Simulation summary

InSe, sheet, biaxial in-plane strain ε = +4.8%
functional: rSCAN
calculated VBM–CBM gap: 1.00 eV

Al₄Te₂SeS (space group P3m1, trigonal), pressure: 2 GPa
functional: DFT-LDA
calculated VBM–CBM gap: 0.52 eV

Zn₄S₂SeTe (space group P3m1, trigonal), P3m1 atomic arrangement with 30% mixed pairs
functional: r²SCAN
calculated VBM–CBM gap: 0.71 eV

Ti₃VSi₃Ge (space group Pm, monoclinic), ε_biax = -1% in the (010) plane
functional: GGA-PBEsol
calculated VBM–CBM gap: 0.00 eV

GeSb₂Te₄, sheet
functional: LDA (VWN)
calculated VBM–CBM gap: 0.32 eV

Ba₂ZrSnO₆ (space group P4/mmm, tetragonal)
functional: HSE06@PBE
calculated VBM–CBM gap: 4.05 eV
measured: BaZr0.5Sn0.5O3 (alloy, Pm-3m): band gap = 4.2 eV (UV-vis diffuse reflectance at room temperature)

K₃TeF (space group Pm3̄m, cubic)
functional: GW (G0W0@LDA)
calculated VBM–CBM gap: 3.99 eV

Mg₄SeTe₃ (space group Cm, monoclinic), biaxially strained by +3% in the (001) plane, cell otherwise fixed
functional: mBJ
calculated VBM–CBM gap: 2.85 eV

InGa7Se7S (space group P3m1), +2% uniaxial strain along [11-20], other dimensions held
functional: PBE0@PBE
calculated VBM–CBM gap: 1.90 eV

SbFeO₃ (space group R3c, rhombohedral), AFM, alternating (0001) planes
functional: PBE+U
calculated VBM–CBM gap: 1.90 eV

Bi2WO6 (space group Cmce), -1% uniaxial strain along [001]
functional: GGA-PBEsol
calculated VBM–CBM gap: 0.64 eV

Al2PAs (space group P-4m2), on the lattice of Ga2PAs
functional: HSE06@PBE
calculated VBM–CBM gap: 1.85 eV

NiCuAl₂ (space group P4/mmm, tetragonal), ε_biax = -1.5% in the (110) plane
functional: PBE+D2
calculated VBM–CBM gap: 0.00 eV

quartz (SiO₂) (space group P3₂21, trigonal), +2.25% [0001] uniaxial strain
functional: HSE06@PBE
calculated VBM–CBM gap: 7.61 eV
measured: unstrained SiO2 (quartz, P3121): band gap = 9.0 eV (approximate)

HfSnSe₂Te₂, sheet, biaxial in-plane strain ε = +3%
functional: DFT-LDA
calculated VBM–CBM gap: 0.00 eV

ScInAlGaN₄ (space group Imma, orthorhombic), biaxially strained by +1.6% in the (010) plane, cell otherwise fixed
functional: LDA (VWN)
calculated VBM–CBM gap: 1.65 eV

Cr₂F₅ (space group C2/c, monoclinic)
functional: HSE
calculated VBM–CBM gap: 2.45 eV

KGaGeO₄ (space group P6₃, hexagonal), at the lattice parameters of KGaSiO₄
functional: GGA-PBEsol
calculated VBM–CBM gap: 3.31 eV

LaYTa₂O₈ (space group C2, monoclinic)
functional: RPBE
calculated VBM–CBM gap: 4.07 eV

Li₄NiHg₂Sn (space group R3m, rhombohedral), +1.6% [0001] uniaxial strain
functional: GGA-PBEsol
calculated VBM–CBM gap: 0.00 eV

half-Heusler TaFeSb (space group F-43m), -0.5% biaxial strain in the (001) plane
functional: GLLB-SC
calculated VBM–CBM gap: 1.64 eV
measured: unstrained TaFeSb (F-43m): band gap = 0.53 eV (room-temperature FTIR reflectance)

Ni₄GeSi₃ (space group Pm, monoclinic), strained +1.12% in shear between [001] and [100]
functional: GGA-PBE
calculated VBM–CBM gap: 0.00 eV

Ta3Nb2C5 (space group R-3m)
functional: RPBE
calculated VBM–CBM gap: 0.00 eV

ScTaO₄ (space group P4̄m2, tetragonal)
functional: GW (G0W0@PBE)
calculated VBM–CBM gap: 3.98 eV